Compound	Symmetry	System	Method	Remark	Calculated minimum direct band gap [eV]	lab value
Cd3SeTe2	No. 156	-3.6% uniaxial strain along [0001]	HSE06@PBE	-	1.153	-
BiAlO3	R3m	on the lattice of BiFeO3	DFT (PBEsol)	-	3.080	-
LaLuAl2O6	No. 123	-	HSE06@PBE	-	5.424	-
Cs2CdSnCl6	No. 123	-	DFT (PBEsol)	doubtful: the gap is so narrow that the bands may be crossed or inverted	1.261	-
ordered Al0.5In1.5O3	No. 6	-	DFT (PBE)	-	0.807	-
Li4YNbO6	No. 5	-	DFT (PBE)	-	3.417	-
thallium tantalum selenide	No. 217	-	GW (G0W0@PBE)	-	2.750	-
beta-trisilicon tetranitride	No. 176	-2.4% biaxial strain in the (0001) plane	HSE06@PBE	-	5.673	unstrained Si3N4 (cubic spinel, Fd-3m): band gap = 4.8 eV (powder, soft X-ray absorption and emission spectroscopy)
CaCO3	Pnma	-	HSE06@PBE	-	7.008	-
BaSrTiO4	No. 107	-	PBE+U	-	2.583	-
SnCdTe2	-	freestanding sheet	rSCAN	-	1.518	-
GaAlN2	P3m1	-1% biaxial strain in the (0001) plane	DFT (PBE)	-	2.922	-
Rb2SnO2	No. 19	-1% biaxial strain in the (001) plane	PBE0@PBE	-	3.833	-
ordered RuGe0.5Si0.5	No. 4	-1.6% uniaxial strain along [010]	GW (G0W0@PBE)	doubtful: the step to a band edge, which was taken from another method's bands, may not hold here	0.450	unstrained RuGe0.5Si0.5 (alloy, P213): band gap = 0.2 eV (electrical transport)
HfSnS2Se2	-	freestanding sheet, +0.5% uniaxial strain along a shortest lattice vector	HSEsol	-	1.020	-
cubic lanthanum aluminum oxide	No. 221	-1% biaxial strain in the (111) plane	HSE03	-	4.720	unstrained LaAlO3 (R-3c): band gap = 5.6 eV (single crystal, optical measurement)